With r²SCAN, we obtain for ZnS (space group P6_3mc) a mean electron effective mass of 0.20 m_e. Experimentally, ZnS (F-43m) has an electron mass of 0.2 m_e (infrared cyclotron resonance in pulsed fields).

Calculations on K2LiGaF6 (space group Fm-3m) (under 2.5 GPa) with r²SCAN yield a mean electron effective mass of 0.71 m_e.